DFT results

Calculations on tetragonal In$_{2}$S$_{2}$Se (I4$_{1}$/amd, no. 141) with r²SCAN yield a magnetization M of 0.00 Bohr magnetons per atom.
With r²SCAN, we obtain for Pd$_4$PtZnI (P4/mmm) (face: (0 0 1)) an area fraction of {001} facets in the Wulff shape of 51 %.
With HSE, we obtain for orthorhombic Li$_{3}$NaSe$_{3}$TeTi (Pnma, no. 62) a calculated smallest direct gap of 2.87 eV and a calculated fundamental gap including spin–orbit effects of 2.74 eV.
With the study of a defect (r2SCAN, against HSE06's band edges, with one trapped carrier's self-interaction removed), we obtain for a $\mathrm{Pb_{Bi}}$ center in triclinic Ag$_{2}$BiCl$_{2}$F$_{3}$ (P-1, no. 2) a ΔE$_{f}$ of the defect at midgap under optimal growth conditions for its formation of -0.26 eV.
With r²SCAN, we obtain for orthorhombic F$_{4}$FrLa (Pnma, no. 62) an E$_{f}$ of -3.94 eV atom⁻¹.
Calculations on orthorhombic CuHfRbS$_{3}$ (Cmcm, no. 63) with HSE yield a calculated smallest direct gap of 1.67 eV and a calculated fundamental gap including spin–orbit effects of 1.65 eV. When it is measured, the band gap is 1.7 eV (powder, diffuse reflectance).
With HSE, we obtain for monoclinic CuPrS2 (P21/c) (remark: 4f levels left out) a calculated smallest direct gap of 2.05 eV.
Calculations on the (001) surface plane of orthorhombic copper monoselenide (CuSe) (Cmcm, no. 63) with r²SCAN yield a surface formation energy of 0.30 J m⁻².